Calculated properties

Ac₃GaBr₃ (space group Pm-3m) by r²SCAN+rVV10 → formation energy -1.5 eV atom⁻¹
K₃Tl₃As₂ (space group R32) by r²SCAN+rVV10 → formation energy -0.3 eV atom⁻¹
LiAlO₂ (space group Fmm2) by DFT (r2SCAN) → formation energy -2.8 eV atom⁻¹ [expt.: LiAlO2 (P41212): formation enthalpy = -1190 kJ/mol (298 K, Kubaschewski's thermochemical tables)]
ThNF (space group P-3m1) by r²SCAN+D4 → formation energy -3.1 eV atom⁻¹